WTi2SnS8 (space group No. 12) by DFT-PBE => lattice constant a 11.74 Å, lattice constant b 6.926 Å, lattice constant c 7.458 Å, density 4.231 g/cm³, mean distance to the nearest neighbour 2.437 Å, β of the conventional cell 122.1 °
Hf2ZrNbSi4 (space group No. 47), under 12 GPa by DFT-r2SCAN => lattice constant a 3.734 Å, lattice constant b 4.515 Å, lattice constant c 7.500 Å, density 8.582 g/cm³, mean distance to the nearest neighbour 2.642 Å, mean distance from the Nb site to its 12 nearest neighbours 2.831 Å
Bi2FeAlO6 (space group No. 146) by DFT-PBE => lattice constant a 5.549 Å, lattice constant c 13.87 Å, density 8.036 g/cm³, mean distance to the nearest neighbour 2.009 Å, shortest distance from Fe to its first shell of neighbours 1.967 Å, longest distance from Fe to its first shell of neighbours 2.198 Å
Sr2HfTaO6 (space group P4/mmm) by DFT-PBE => lattice constant a 4.097 Å, lattice constant c 8.222 Å, density 7.589 g/cm³, mean distance to the nearest neighbour 2.212 Å
Ba8NBi4F (space group C2/m) by DFT (LDA) => lattice constant a 18.92 Å, lattice constant b 5.281 Å, lattice constant c 10.51 Å, density 6.474 g/cm³, mean distance to the nearest neighbour 2.988 Å, β of the conventional cell 106.1 °
SrGd2AlP3 (space group No. 64) by PBE+U => lattice constant a 18.46 Å, lattice constant b 6.038 Å, lattice constant c 11.93 Å
Ag11CuSn4 (space group No. 42), ε_biax = +1.5% in the (010) plane by DFT-r2SCAN => lattice constant a 9.694 Å, lattice constant b 11.71 Å, lattice constant c 10.56 Å, density 9.556 g/cm³, mean distance to the nearest neighbour 2.900 Å, shortest distance from Ag to its first shell of neighbours 2.855 Å
ordered Ba0.5Sr0.5Ni3 (space group No. 156) by DFT-PBE => lattice constant a 6.676 Å, lattice constant c 11.06 Å
TaTi3Si4 (space group No. 47), ε_biax = -1.2% in the (100) plane by DFT (LDA) => lattice constant a 3.571 Å, lattice constant b 4.225 Å, lattice constant c 7.437 Å, density 6.464 g/cm³, mean distance to the nearest neighbour 2.568 Å, shortest distance from Ta to its first shell of neighbours 2.608 Å
2H-SnS2 (space group P-3m1), -1% uniaxial strain along [11-20] by PBE+D3(BJ) => lattice constant a 3.668 Å, lattice constant c 5.818 Å, density 4.505 g/cm³, mean distance to the nearest neighbour 2.577 Å, shortest distance from Sn to its first shell of neighbours 2.577 Å, longest distance from Sn to its first shell of neighbours 2.590 Å [experiment: unstrained SnS2 (CdI2 type, P-3m1): a = 3.639, c = 5.884 Å; unstrained SnS2 (berndtite, P-3m1): density = 4.5 g/cm³ (synthetic)]
6H-SiC (space group P63mc) by DFT-PBE => lattice constant a 3.095 Å, lattice constant c 15.19 Å, density 3.171 g/cm³, mean distance to the nearest neighbour 1.895 Å [experiment: a = 3.07 Å (6H, 300 K), density = 3.2 g/cm³ (α (6H))]
FePt4Co3 (space group No. 115), ε_biax = -0.75% in the (001) plane by DFT-PBEsol => lattice constant a 3.713 Å, lattice constant c 7.508 Å, density 16.25 g/cm³, mean distance to the nearest neighbour 2.569 Å, shortest distance from Co to its first shell of neighbours 2.542 Å, longest distance from Co to its first shell of neighbours 2.714 Å
Sc2Ge2Te5 (space group No. 164) by rev-vdW-DF2 => lattice constant a 4.168 Å, lattice constant c 17.06 Å, density 5.648 g/cm³, mean distance to the nearest neighbour 2.915 Å
NbVC2 (space group R-3m) by DFT-PBE => lattice constant a 3.074 Å, lattice constant c 14.90 Å, density 6.858 g/cm³, mean distance to the nearest neighbour 2.147 Å
La2MoN2O2 (space group No. 187), under 5 GPa by DFT-PBEsol => lattice constant a 3.449 Å, lattice constant c 9.781 Å, density 7.148 g/cm³, mean distance to the nearest neighbour 2.189 Å, shortest distance from La to its first shell of neighbours 2.343 Å, longest distance from La to its first shell of neighbours 2.559 Å
HfPtSe2Te2 (space group No. 10), under 6 GPa by DFT-r2SCAN => lattice constant a 6.219 Å, lattice constant b 3.783 Å, lattice constant c 5.908 Å, density 9.403 g/cm³, mean distance to the nearest neighbour 2.618 Å, shortest distance from Pt to its first shell of neighbours 2.521 Å
CoVC2 (space group No. 62) by DFT-PBE => lattice constant a 6.081 Å, lattice constant b 2.560 Å, lattice constant c 8.361 Å
Ba2EuWO6 (space group No. 12) by PBE+U => lattice constant a 10.54 Å, lattice constant b 6.105 Å, lattice constant c 6.190 Å, β of the conventional cell 124.9 °
La2RuTiO6 (space group No. 225), under 5 GPa by DFT (LDA) => lattice constant a 7.704 Å, density 7.595 g/cm³, mean distance to the nearest neighbour 2.065 Å, shortest distance from Ti to its first shell of neighbours 1.892 Å, longest distance from Ti to its first shell of neighbours 1.892 Å, change in volume -2.068 %
face-centered cubic nickel by DFT-PBEsol => lattice constant a 3.467 Å, density 9.358 g/cm³, mean distance to the nearest neighbour 2.451 Å [experiment: a = 3.52 Å (fcc, 298 K), density = 8.9 g/cm³ (cubic, 293 K)]
quaternary Heusler MnCoNiSn by DFT-PBE => lattice constant a 6.037 Å, density 8.793 g/cm³, mean distance to the nearest neighbour 2.614 Å
K2SnGeCl6 (space group P4/mmm), at 8 GPa by DFT-PBEsol => lattice constant a 5.000 Å, lattice constant c 9.971 Å, density 3.212 g/cm³, mean distance to the nearest neighbour 2.663 Å, shortest distance from Cl to its first shell of neighbours 2.415 Å, longest distance from Cl to its first shell of neighbours 2.571 Å
perovskite-type YRh3B (space group No. 221) by DFT-PBEsol => lattice constant a 4.149 Å, density 9.494 g/cm³, mean distance to the nearest neighbour 2.247 Å [experiment: a = 4.163 Å (polycrystal, powder X-ray diffraction)]
TiMo2PtS8 (space group No. 156), ε_biax = +1% in the (0001) plane by PBE+D3(BJ) => lattice constant a 3.260 Å, lattice constant c 23.41 Å, density 5.328 g/cm³, mean distance to the nearest neighbour 2.413 Å, shortest distance from Pt to its first shell of neighbours 2.350 Å, longest distance from Pt to its first shell of neighbours 2.488 Å